First-principles data

Formula; Symmetry; Case; Functional; Volume per atom [Å³ per atom]; lab value
rhombohedral Li₂BiNbO₆; R3̄, #148; (0001) biaxial strain, ε = -1%; PET-MAD-S 1.6 (machine-learned potential); 11.0; -
monoclinic In₄AlSbAs₄; Cm, #8; -; SevenNet-l3i5 (machine-learned potential); 29.7; -
rhombohedral Ti₃TaCo₁₂; R3̄m, #166; (0001) biaxial strain, ε = +1.2%; EAM (force field); 12.8; -
orthorhombic TiNb; Cmmm, #65; -; PBE; 17.6; -
rhombohedral SnSi₄C₅; R3m, #160; under uniaxial strain of -1.6% in the [11̄00] direction; PET-OMat-S (machine-learned potential); 11.5; -
tetragonal Pb₂ZrTaO₆; P4/mmm, #123; under an applied pressure of 8 GPa; MACE-MPA-0 (machine-learned potential); 13.6; -
orthorhombic Rb₂MnSe₂; Ibam, #72; (100) biaxial strain, ε = +1.2%; PBE; 34.8; unstrained Rb2MnSe2 (Ibam): volume = 33.13 Å³/atom (diffraction)
orthorhombic BrF₃; Cmc2₁, #36; (001) biaxial strain, ε = +0.5%; MACE-MPA-0+D3(BJ) (machine-learned potential); 17.8; unstrained BrF3 (Cmc21): volume = 16.07 Å³/atom (diffraction)
tetragonal SnO₂; P4₂/nmc, #137; -; SCAN; 11.2; SnO2 (P42/mnm): volume = 11.92 Å³/atom (diffraction)
tetragonal SiGe; I4̄m2, #119; -; PET-MAD-S 1.6 (machine-learned potential); 16.9; -
rhombohedral NaLiNb₂O₆; R3, #146; (0001) biaxial strain, ε = -1.6%; PET-OMAD-S+D3(BJ) (machine-learned potential); 11.3; -
cubic Mn₃GaN; Pm3̄m, #221; collinear AFM, moments changing sign from one (111) plane to the next; PBEsol; 10.4; Mn3GaN (Pm-3m): volume = 11.85 Å³/atom (diffraction)
RuTaO4; Cmmm; -; LDA; 10.9; -
WMoC; Pnc2; +2% uniaxial strain along [100]; MACE-MPA-0 (machine-learned potential); 12.7; -
trigonal SnSi₂; P3m1, #156; -; PBEsol; 24.4; -
orthorhombic GaAlP₂; Ima2, #46; -; PET-OMAD-S (machine-learned potential); 20.3; -